Calculated properties

We ran HISS on K₂AgAuS₂ (Amm2, #38) and found that its volume per atom is 25.8 A^3/atom.
We ran DFT (r2SCAN) on K₂H₂SeS (P1, #1) and found that its volume per atom is 33.5 A^3/atom.
We ran vdW-DF2 on GaAlPAs (Cm, #8) and found that its volume per atom is 23.6 A^3/atom.
When CuAg2AsS4 (C2) is calculated with DFT (PBEsol), the volume per atom is 20.3 A^3/atom.
We ran SevenNet-0 (machine-learned potential) on Y₂InP (R3̄m, #166) and found that its volume per atom is 26.1 A^3/atom.
When Au4Ag2CdSn2 (Cm) is calculated with DFT (PBEsol), the volume per atom is 19.1 A^3/atom.
We ran DFT (PBEsol) on La3YPo4 (Pm-3m) and found that its volume per atom is 34.0 A^3/atom.
We ran EAM (force field) on TiAlMo₁₂ (P2/m, #10) and found that its volume per atom is 15.9 A^3/atom.
When Zr₄HfWPd₂Si₈ (Cm, #8) is calculated with DFT (PBEsol), the volume per atom is 16.0 A^3/atom.
When TaS2 (P42/mnm) is calculated with HISS, the volume per atom is 19.9 A^3/atom. In the lab, TaS2 (Fmm2) shows a volume of 35.06 Å³/atom (diffraction).
We ran MACE-MPA-0 (machine-learned potential) on TaMoAs₂ (P3̄m1, #164) and found that its volume per atom is 16.6 A^3/atom.
We ran DFT (PBEsol) on KRuTeO6 (P312) (remark: not the ground state) and found that its volume per atom is 15.5 A^3/atom.
When Mg₅In (Amm2, #38) is calculated with DFT (PBEsol), the volume per atom is 22.3 A^3/atom.
We ran DFT (PBEsol) on SrAu₂ZnGa (F222, #22) and found that its volume per atom is 21.1 A^3/atom.
We ran DFT (PBEsol) on rock salt KCl (Fm3̄m, #225) and found that its volume per atom is 30.1 A^3/atom. When it is measured, the volume is 30.94 Å³/atom (diffraction).
We ran N12 on Zr₆SnGeSi₂ (Amm2, #38) and found that its volume per atom is 19.3 A^3/atom.
We ran DFT (PBEsol) on Pt5GeP (P4/mmm) and found that its volume per atom is 15.1 A^3/atom.
When GaIn₂N₃ (Imm2, #44) is calculated with DFT (r2SCAN), the volume per atom is 14.1 A^3/atom.
We ran MACE-MPA-0 (machine-learned potential) on TiPtIn (P6̄2m, #189) and found that its volume per atom is 18.0 A^3/atom.
When Ta₃SiGe₅ (C2, #5) is calculated with PET-OMat-S (machine-learned potential), the volume per atom is 16.2 A^3/atom.
When Pt₈Ni (I4/mmm, #139) is calculated with SevenNet-0 (machine-learned potential), the volume per atom is 15.2 A^3/atom.
We ran DFT-LDA on BaMg₂AgSi (Fmm2, #42) and found that its volume per atom is 23.7 A^3/atom.
When Ru₃Ir (P6₃/mmc, #194) is calculated with PET-OMat-S (machine-learned potential), the volume per atom is 13.9 A^3/atom.
When Zr3Ti3Ge2P (P-62m) is calculated with PET-OMAD-S (machine-learned potential), the volume per atom is 17.1 A^3/atom.